DFT results

crystal & symmetry & case & experiment & functional & remark & result \\
\hline
AgAs2 & P21/c & cadmium-on-silver substitution, substituted fraction x = 1/8 & - & DFT (LDA) & doubtful: it includes the strain energy of another functional's geometry & ΔE_sub 0.11 eV \\
Heusler GaRu2V(110) surface & - & t_film = 8.4 Å & - & optB88-vdW & - & density of states within about 0.2 eV of the Fermi energy 0.680 states/eV per atom \\
Pd9Sn2Bi & P4/mmm & - & - & PBEsol+DMFT & - & maximum long-time d-shell magnetic moment in the paramagnetic phase 0.018 μ_B; largest instantaneous d-shell magnetic moment 0.673 μ_B \\
B1 ZnO & - & vanadium-on-zinc substitution, 12.5% V substitution & - & PBEsol+DMFT & - & maximum long-time d-shell magnetic moment in the paramagnetic phase 2.937 μ_B; largest instantaneous d-shell magnetic moment 3.009 μ_B \\
In7Mg2(0001) surface & P-31m & t_film = 21.9 Å & - & BEEF-vdW & doubtful: it includes the strain energy of another functional's geometry & surface energy per unit area 0.41 J m⁻² \\
Ca2Au3Zn6 & P-62m & - & - & DFT-HSE06 & doubtful: it includes the strain energy of another functional's geometry & formation energy -0.38 eV/atom \\
half-Heusler NiErSb & - & - & a = 6.271 Å (diffraction) & DFT-PBEsol & - & cell parameter a 6.251 Å; density 9.454 g/cc; average nearest-neighbor distance ⟨dNN⟩ 2.707 Å; minimum nearest-neighbour distance 2.707 Å \\
Sc6SnSe5 & C2/m & - & - & BEEF-vdW & - & density of states within about 0.4 eV of the Fermi energy 0.595 states/eV per atom \\
NiTi2As & P-1 & phosphorus-on-arsenic substitution, substituted fraction x = 1/8 & - & DFT-HSE06 & - & ΔE_sub -0.74 eV \\
Ga5PtRh4(110) surface & P4/mmm & t_film = 6.2 Å & - & DFT-PBEsol & - & vacuum work function 4.82 eV \\
LiHSe & Cc & neutral selenium interstitial, 72-atom supercell & - & TASK & - & computed largest energy gap near the Fermi level 3.294 eV; computed energy of the lowest unoccupied state relative to the highest occupied state 3.294 eV \\
Pt3Yb(111) surface & Pm-3m & t_film = 9.3 Å & - & DFT-HSE06 & - & computed energy gap 0.00 eV \\
LaCa4Se5 & I4/mmm & - & - & vdW-DF & - & density of states within about 0.2 eV of the Fermi energy 0.179 states/eV per atom \\
ζ-Ti4N3 & - & sulfur-on-nitrogen substitution (site 2 of 2), substituted fraction x = 1/12 & - & DFT (LDA) & doubtful: the average over energy may be far from the value at the Fermi level itself, and can even change the other way & density of states within about 0.4 eV of the Fermi energy 0.498 states/eV per atom \\
AlGaFe3 & R-3m & - & - & DFT-r2SCAN & - & average volume per atom 13.6 Å3/atom \\
chalcopyrite MgSiP2 & - & hafnium-on-magnesium substitution, substituted fraction x = 1/10 & - & DFT-HSE06 & doubtful: it includes the strain energy of another functional's geometry & ΔE_sub 1.85 eV \\